Calculated properties

| Formula | Space group | Case | Functional | Remark | Result | expt. |
|---|---|---|---|---|---|---|
| LiFeAs | P4/nmm | (100) surface, 5.7 Å film | MACE-MPA-0 (machine-learned potential) | - | surface energy σ 1.06 J/m^2 | - |
| chalcopyrite ZnGeAs2 | I-42d | - | PBEsol | doubtful: it includes the strain energy of another functional's geometry | E_form -0.12 eV per atom | formation enthalpy = -73.2 kJ/mol, or -0.19 eV/atom |
| ZnAs | Pbca | (010) surface plane, 3.7 Å thick film | vdW-DF2 | - | calculated minimum direct energy gap 1.361 eV | - |
| LiBiCl4 | C2/m | two-dimensional crystal, 2L | LDA | - | CBM depth below vacuum 4.80 eV | - |
| La2Co3 | Cmce | - | PBEsol | - | magnetization M 0.34 μB per atom | - |
| Ag2Cr3SeS5Te | P3 | - | MACE-MPA-0 (machine-learned potential) | - | highest Γ-point phonon frequency of the simulation cell 392.1 cm⁻¹ | - |
| Ru2IrCo | P3m1 | - | r2SCAN | - | mean density of states in a window of roughly ±0.4 eV centred on EF 0.906 states/eV per atom; spin polarization around the Fermi energy -13.52 %; largest local magnetic moment (spin contribution) 2.100 Bohr magnetons | - |
| WMoN2 | P3m1 | (11-20) surface plane, 4.4 Å thick film | LDA | - | workfunction 3.76 eV | - |
| Ga3AsSb2 | I-4m2 | - | PET-OMat-S+D3(BJ) (machine-learned potential) | - | V/N 26.8 A^3/atom | - |
| GaAlSbAs | I2_12_12_1 | - | PBEsol+D3(BJ) | - | reciprocal of the direction-averaged inverse hole effective mass 0.097 m_e | - |
| Cd6SSe5 | Cm | - | HSE06@PBE | - | calculated widest band gap in the vicinity of the Fermi level 1.304 eV; calculated energy of the lowest unoccupied state relative to the highest occupied state 1.304 eV | - |
| hexagonal GeSb4Te7 | P-3m1 | I substituting for Te (site 1 of 4), 1 in 28 | rVV10 | - | lattice parameter a 4.400 Å; length of lattice vector c 23.88 Å; avg. dopant–NN distance (3 neighbors) 3.247 Å; change in average atomic volume 0.734 % | - |
| B1 PbSe | - | - | rev-vdW-DF2 | - | V/N 29.4 A^3/atom | volume = 28.45 Å³/atom (120 K, diffraction) |
| Ga2AsSb | P3m1 | (11-20) surface, 10.6 Å film | PBE | - | CBM depth below vacuum 4.07 eV | - |
| Mg3H2Cl4 | I4/mmm | - | PBEsol | - | reciprocal of the direction-averaged inverse hole effective mass 0.876 m_e; Hill-averaged shear modulus GH 15.02 GPa; polycrystalline Young's modulus (Hill) 37.86 GPa; elastic stiffness coefficient c11 54.04 GPa; elastic stiffness coefficient c12 19.94 GPa | - |
| orthorhombic LuCrO3 | - | (100) surface plane, 8.2 Å thick film | PBEsol | not the ground state | valence band maximum below the vacuum level 4.01 eV | - |
| InSb3Se2Te4 | Cm | - | HSE06@PBE | - | calculated Eg 0.41 eV | - |
| CsCl-type RuAl | - | substitutional cadmium on the aluminum site, 1 of 16 replaced | PBEsol | - | mean density of states in a window of roughly ±0.4 eV centred on EF 0.768 states/eV per atom | - |
| zeta′-Ag2Ga | - | substitutional cadmium on the gallium site (site 1 of 2), 1 of 9 replaced | LDA | - | substitution energy E_sub -0.11 eV | - |
| 6R-CaSi2 | - | (11-20) surface plane, 5.8 Å thick film | r2SCAN | - | mean density of states in a window of roughly ±0.2 eV centred on EF 0.416 states/eV per atom | - |
| WVS4 | Amm2 | neutral sulfur vacancy (next to 3 V), biaxial ε∥ = -3% on (10-10), 24 atoms/cell | PBE+D3(BJ) | - | mean density of states in a window of roughly ±0.4 eV centred on EF 0.245 states/eV per atom | - |
| TaTi | Pm-3m | - | EAM (force field) | - | enthalpy of mixing ΔH_mix with respect to pure Im-3m tantalum and Im-3m titanium 158.0 meV atom⁻¹ | - |
| MgZn3O4 | Cm | (010) surface plane, 4.9 Å thick film | PBEsol | - | CBM depth below vacuum 3.96 eV | - |
| HfSnSe2S2 | - | two-dimensional crystal | PBEsol | doubtful: it includes the strain energy of another functional's geometry | mixing enthalpy ΔH_mix with respect to HfSnS4 and HfSnSe4 in the same 2D structure 3.155 meV atom⁻¹ | - |
| rhombohedral LaCoO3 | - | (11-20) surface plane, 8.1 Å thick film | PBEsol | - | surface energy σ 1.27 J/m^2 | - |
| In4AlAs4Sb | I-4 | - | SCAN | doubtful: it includes the strain energy of another functional's geometry | E_form -0.34 eV per atom | - |
| anatase TiO2 | I4_1/amd | (100) surface plane, 7.6 Å thick film | optB88-vdW | - | calculated Eg 2.30 eV | bulk TiO2 (anatase, I41/amd): band gap = 3.2 eV |
| GaAlNP | P3m1 | (11-20) surface, 5.2 Å film | RPBE | - | CBM depth below vacuum 3.87 eV | - |
| W2GeSi3 | Cmmm | (010) surface plane, 11.9 Å thick film | PBEsol | - | average nearest-neighbor distance 2.567 Å; slab thickness between the outermost nuclei 11.12 Å; minimum distance between any two atoms 2.456 Å | - |
| CsKF2 | P4/mmm | - | rSCAN | - | electron effective mass m* 0.49 m_e | - |
| NaLiAl2Se4 | C2221 | (110) surface, 13.2 Å film | HSE06@PBE | - | calculated Eg 3.44 eV | - |
| HfTiSn2S8 | C2/m | neutral hafnium on the tin site, 24-atom host supercell | HSE06 | - | calculated widest band gap in the vicinity of the Fermi level 0.654 eV; calculated energy of the lowest unoccupied state relative to the highest occupied state 0.654 eV | - |